Computed values

MgAg<sub>2</sub>MoSe<sub>4</sub> [I-4, No. 82] by r2SCAN (remark: not the ground state) -> formation energy -0.47 eV/atom
NbWRuNi<sub>5</sub> [Pmm2, No. 25], -3% biaxial strain in the (001) plane by r2SCAN -> density of states within about 0.2 eV of the Fermi level 1.141 states/eV per atom, energy relative to the unstrained cell 22.61 meV/atom, mean in-plane stress, positive in tension -10.29 GPa
Mg<sub>2</sub>Mn<sub>3</sub>S<sub>2</sub>Te<sub>3</sub> [R3m, No. 160] by MACE-MPA-0 (machine-learned potential) -> formation energy -0.58 eV/atom
MgCd4S3Se2 [R3m] by HSE06 -> formation energy -0.92 eV/atom
tetragonal Mo2B [I4/mcm], +1% uniaxial strain along [001] by LDA -> density of states within about 0.2 eV of the Fermi level 0.711 states/eV per atom
Ti<sub>2</sub>MoSn [P4<sub>2</sub>/mmc, No. 131] by r2SCAN+rVV10 -> formation energy -0.25 eV/atom
Hf<sub>2</sub>GeSiO<sub>8</sub> [I-4, No. 82], +1.5% biaxial strain in the (001) plane, other dimensions held by PBEsol -> mean electron effective mass 1.21 m_e
K<sub>4</sub>CdCl<sub>6</sub> [R-3c, No. 167], +1.5% biaxial strain in the (0001) plane by evGW0@r2SCAN -> calculated band gap 7.21 eV
β-Nb<sub>2</sub>C by PBEsol+DMFT -> largest lasting moment of a d shell in the paramagnet 0.000 μB, largest instantaneous moment of a d shell 1.691 μB, mass enhancement of the quasiparticles 1.086
ZnHgSe2 [P21/m] by r2SCAN+rVV10 -> formation energy -0.42 eV/atom
Sr3FeRuO8 [R3m] by PBEsol (remark: doubtful) -> formation energy -1.93 eV/atom
Tl<sub>2</sub>Al<sub>3</sub>P<sub>3</sub>S<sub>3</sub> [Pmm2, No. 25] by HSE06 -> calculated smallest direct gap 1.654 eV
Ti6CoPt [I4/mmm], -1% biaxial strain in the (001) plane by r2SCAN+SOC (remark: doubtful: the average over energy may be far from the value at the Fermi level itself, and can even change the other way) -> density of states within about 0.2 eV of the Fermi level 1.145 states/eV per atom
C7H4BrNO [P21] by HSE06+D3 -> calculated smallest direct gap 3.647 eV
SrAuAs [P-6m2], +1.6% biaxial strain in the (0001) plane by HSE06 -> calculated band gap 0.00 eV
SnSiO<sub>4</sub> [Pmmm, No. 47] by PBEsol -> formation energy -2.06 eV/atom
CaIr2In7 [I4/mmm] by HSE06 -> bulk modulus 74 GPa
Ba<sub>2</sub>ZnAl [Imm2, No. 44], -1.5% biaxial strain in the (100) plane by r2SCAN (remark: doubtful: the k-mesh, or the interpolation on it, may be too coarse) -> shortest distance from Zn to its first shell of neighbours 2.559 Å, longest distance from Zn to its first shell of neighbours 2.559 Å, strain normal to the (100) plane 0.795 %
Ge2Bi2Se5, sheet by revTPSS (remark: doubtful) -> hole mass (harmonic mean over directions) 0.894 m_e
CsOsBr<sub>6</sub> [R-3m, No. 166], at 1 GPa by HSE06 -> lattice constant a 7.140 Å, lattice constant c 19.30 Å, density 4.692 g/cm³, mean distance to the nearest neighbour 2.645 Å
Ca3CrO6 [R3] by r2SCAN -> median energy of the optical transitions 2.478 eV
Ti<sub>2</sub>MnFePt<sub>2</sub>Al<sub>2</sub> [P-4m2, No. 115] by PBEsol -> density of states within about 0.2 eV of the Fermi level 0.270 states/eV per atom, spin polarisation near the Fermi level 56.48 %, largest spin moment on one atom 1.220 μB, magnetocrystalline anisotropy (positive for an easy axis) -0.053 meV/atom, magnetocrystalline anisotropy per volume (positive for an easy axis) -0.627 MJ/m³, orbital moment of the most magnetic element -0.012 μB
PdCu2Al3 [P4/mmm], -0.8% biaxial strain in the (001) plane by r2SCAN -> lattice constant a 3.025 Å, lattice constant c 8.740 Å, density 6.528 g/cm³, mean distance to the nearest neighbour 2.578 Å, shortest distance from Al to its first shell of neighbours 2.556 Å, longest distance from Al to its first shell of neighbours 3.029 Å
TaZr<sub>4</sub>W<sub>5</sub> [P4/mmm, No. 123], on the lattice of TaNb4W5 by LDA -> density of states within about 0.2 eV of the Fermi level 1.287 states/eV per atom
beta-SnSe [Cmcm, No. 63], +2% uniaxial strain along [001] by r2SCAN+rVV10 -> calculated band gap 0.36 eV; vs measured: unstrained SnSe (orthorhombic GeSe-type, Pnma): band gap = 0.92 eV
Ti2Pt3Ni3 [Pmmm] by PET-OMat-S (machine-learned potential) (remark: without LO-TO splitting) -> highest zone-center phonon frequency 238 cm-1
C14H10N4S4 [P-1], at 1 GPa by r2SCAN+D3(BJ) -> density of states within about 0.4 eV of the Fermi level 0.135 states/eV per atom
CaOF [C2/m] by LAK -> volume 13.3 Å³/atom
BaCaCo2Si2 [P4mm] by r2SCAN -> density 4.289 g/cm³, mean distance to the nearest neighbour 2.554 Å, lattice constant a 3.890 Å, lattice constant c 8.994 Å, mean distance from the Co site to its 4 nearest neighbours 2.247 Å
Ag<sub>3</sub>TaS<sub>3</sub>Te [R3m, No. 160] by r2SCAN -> bulk modulus 23 GPa
Sc<sub>2</sub>TaCo [Imm2, No. 44], -1% biaxial strain in the (010) plane by HSEsol -> volume 17.4 Å³/atom
RePd<sub>5</sub> [Cmmm, No. 65], +2.4% biaxial strain in the (001) plane, other dimensions held by r2SCAN -> mean distance to the nearest neighbour 2.719 Å, shortest distance from Pd to its first shell of neighbours 2.705 Å, longest distance from Pd to its first shell of neighbours 2.982 Å